PBEsol run on FeB-type MnB [Pnma] finished: computed bandgap = 0.00 eV [experiment: band gap = 0 eV (a metal, no gap)]
PBE run on Pb2Ge6S3Se5, sheet finished: mean NN distance = 2.549 Å, geometric thickness (center to center of the outermost atoms) = 8.887 Å, lattice parameter a = 4.005 Å, b-axis length = 8.587 Å, average distance from Pb to its 3 nearest neighbors = 2.848 Å
PBEsol run on lithium metaniobate(001) surface [C2/c], film thickness 19.6 Å finished: computed smallest direct gap = 2.773 eV [experiment: bulk LiNbO3 (R3c): smallest direct gap = 4.12 eV (optical absorption)]
PBEsol run on aluminum gallium nitride (AlGa2N3) [Imm2], point defect V(Ga)^×, 30-atom simulation cell, with respect to the elemental phases finished: E_form = 7.61 eV
PBE run on ruthenium iridium silicide (RuIrSi4) [R-3m] finished: volume per atom = 15.5 Å^3/atom
rev-vdW-DF2 run on manganese thiophosphate [C2/m], two-dimensional structure, 2-layer slab (remark: not the ground state) finished: net spin moment = 1.00 μB per atom
PBE+D3(BJ) run on ordered In0.5Ga0.5Te [P-6m2], point defect Hg(In), substituted fraction x = 1/8 finished: computed highest occupied to lowest unoccupied eigenvalue gap = 0.000 eV
r2SCAN+rVV10 run on SnGeSeTe [Pm] finished: reciprocal of the direction-averaged inverse hole effective mass = 0.263 m_e